RPBE run on SrLi4Se2I2 (P4/mmm, #123), +1% uniaxial strain along [110] finished: hole effective mass m_h* harmonically averaged over directions = 0.794 m₀, strain energy = 0.299 meV/atom, uniaxial stress (+ tensile, − compressive) = 0.348 GPa
r²SCAN+D3(BJ) run on ordered Ge0.75Si0.25O2 (R-3, #148) finished: calculated direct band gap = 2.270 eV
MACE-MPA-0 (machine-learned potential) run on gallium monophosphide (GaP) finished: volume = 20.9 A^3/atom; vs observed: volume 20.24 Å³/atom (diffraction)
LDA run on wurtzite aluminium antimonide (P6_3mc, #186), +2.25% biaxial strain in the (0001) plane (remark: doubtful) finished: average electronic part of the relative permittivity = 11.95; vs observed: unstrained AlSb (cubic, F-43m): electronic permittivity 10.2
TPSS run on W2MoO9 (P4/mmm) finished: near-Fermi-level density of states (DOS, window half-width ≈ 0.4 eV) = 0.099 states/eV per atom
PBEsol run on NiCoB (Fmmm, #69) finished: volume = 8.4 A^3/atom
r²SCAN run on Sn2CaBaO6 (Amm2, #38) (remark: doubtful) finished: hole effective mass m_h* harmonically averaged over directions = 1.372 m₀
PBEsol run on ordered Ga0.5Al0.5P (R3m, #160) finished: volume = 20.3 A^3/atom
PBE run on tetragonal Ruddlesden-Popper Hf2Sr3O7, at 2.5 GPa finished: calculated bandgap = 3.69 eV
PBEsol run on half-Heusler MgLiAs, +0.75% uniaxial strain along [001] finished: calculated direct band gap = 1.497 eV
HSE06 run on TiNi4GeO8 (F-43m, #216) (remark: not the ground state) finished: calculated bandgap = 3.68 eV
r²SCAN run on orthorhombic tridymite (silicon(IV) oxide) (C222_1, #20), -0.5% uniaxial strain along [100] finished: calculated direct band gap = 6.182 eV; vs observed: unstrained SiO2 (P42/mnm): optical gap 8.75 eV (single crystal, 290 K, optical absorption threshold)
PBE run on BaB2ZrO6 (R-3, #148), -2% biaxial strain in the (0001) plane finished: calculated bandgap = 4.77 eV
PET-OMat-S (machine-learned potential) run on Li2NiP2O7 (Imma) (remark: without LO-TO splitting) finished: top zone-centre optical mode = 1146 cm-1
PW91 run on carbon (C), isolated sheet, +0.5% uniaxial strain in its plane, at right angles to a shortest lattice vector (remark: doubtful: the k-mesh, or the interpolation on it, may be too coarse) finished: strain energy = 0.251 meV/atom, uniaxial membrane stress (negative in compression) = 1.200 N/m
r²SCAN run on niobium monoarsenide (NbAs) (I4_1md, #109) finished: B_0 = 172 GPa; vs observed: bulk modulus 180 GPa (tetragonal, high-pressure XRD)
revPBE run on ZnTe (P3m1) finished: electron band mass = 0.09 m₀; vs observed: ZnTe (cubic, F-43m): electron mass 0.122 m_e
PBE+D3(BJ) run on gallium mononitride (GaN), +0.75% biaxial strain in the (0001) plane finished: calculated direct band gap = 1.647 eV; vs observed: unstrained GaN (hexagonal, P63mc): band gap 3.36 eV (300 K)
PBE run on InTlLi2 (F-43m, #216) finished: near-Fermi-level density of states (DOS, window half-width ≈ 0.2 eV) = 0.256 states/eV per atom, Fermi-surface average of v_F = 7.357 10⁵ m/s, elastic stiffness constant C11 = 25.94 GPa, elastic stiffness constant C12 = 29.92 GPa, elastic stiffness constant C44 = 15.98 GPa
PBE run on Pd2PtFe3 (P4/mmm, #123) finished: magnetic moment per atom = 1.64 μ_B/atom
PBE run on Al8Mn4Sc (I4/mmm, #139) finished: heat of formation = -0.34 eV atom⁻¹
r²SCAN+rVV10 run on aluminium nitride (AlN) (P-6m2, #187) (remark: without LO-TO splitting) finished: top zone-centre optical mode = 880 cm-1; vs observed: AlN (F-43m): highest zone-centre phonon 646 cm⁻¹ (film, infrared spectroscopic ellipsometry)
PBEsol run on NbHf2AlO8 (I-4, #82) finished: volume = 10.4 A^3/atom
MEAM (force field) run on PdCo6 (P-3m1, #164), -0.75% biaxial strain in the (0001) plane finished: volume = 11.6 A^3/atom